DFT results

Compound & Symmetry & Case & expt. & Method & Remark & Result \\
\hline
In$_4$GaAlP$_6$ & Cm & - & - & DFT-PBEsol & - & bulk modulus 73 GPa \\
FeCl$_2$ & C2/m & - & FeCl2 (R-3m): volume = 21.91 Å³/atom (diffraction) & rev-vdW-DF2 & not the ground state & volume 20.6 Å³ per atom \\
In$_6$AlP$_4$As$_3$ & R3m & +1% strain applied along the [0001] axis & - & DFT-PBEsol & - & energy relative to the unstrained cell 0.825 meV/atom; uniaxial stress, positive in tension 1.036 GPa \\
ordered In0.25Ga0.25Al0.5Sb & P1 & P1 atomic arrangement with 54% mixed pairs & - & LAK & - & mean electron mass 0.09 electron masses \\
PtIr$_3$SiGe$_3$ & Pm & - & - & DFT-r2SCAN & doubtful: it includes the strain energy of another functional's geometry & energy of formation -0.48 eV per atom \\
BiSbS$_3$ & Cm & - & - & r2SCAN+D3(BJ) & doubtful: it includes the strain energy of another functional's geometry & energy of formation -0.37 eV per atom \\
Pb$_2$SnTiO$_6$ & P4/mmm & - & - & PBE+rVV10L+U & doubtful & hole mass (harmonic mean over directions) 0.531 m_e \\
In2Ga2AlN5 & C2221 & +1% uniaxial strain along [010], other dimensions held & - & HSE06@PBE & - & calculated band gap 1.58 eV \\
TaNbO$_5$ & Pmn2$_1$ & +1.5% strain applied along the [001] axis & - & DFT-PBEsol & - & calculated band gap 2.20 eV \\
PbAl$_2$S$_4$ & Cccm & biaxial ε$_∥$ = -2%, (001) plane & - & PET-OMat-S (machine-learned potential) & - & volume 23.2 Å³ per atom \\
CuPbAlAs$_2$ & Pmmm & - & - & PET-OMat-S (machine-learned potential) & without LO-TO splitting & top optical phonon 252 cm⁻¹ \\
Nb$_2$Ti$_3$W$_3$N$_8$ & P3m1 & - & - & DFT (LDA) & - & density of states within about 0.4 eV of the Fermi level 0.354 states/eV per atom \\
ordered Hf$_{0.5}$Ti$_{0.5}$C & R$\bar{3}$m & - & - & optB88-vdW & - & density of states within about 0.2 eV of the Fermi level 0.145 states/eV per atom \\
WO$_2$ & P6$_3$/mmc & - & - & rVV10 & - & lowest optical phonon at the zone centre (negative if imaginary) 23.27 cm⁻¹ \\
ZrTiSiGe & Pm & - & - & DFT-PBE & doubtful: it includes the strain energy of another functional's geometry & energy of formation -0.72 eV per atom \\
ordered In$_{0.5}$Ga$_{0.5}$N & P3m1 & - & In0.5Ga0.5N (alloy, wurtzite, P63mc): band gap = 1.75 eV (film, 295 K, optical absorption) & DFT (LDA) & - & calculated smallest direct gap 0.203 eV \\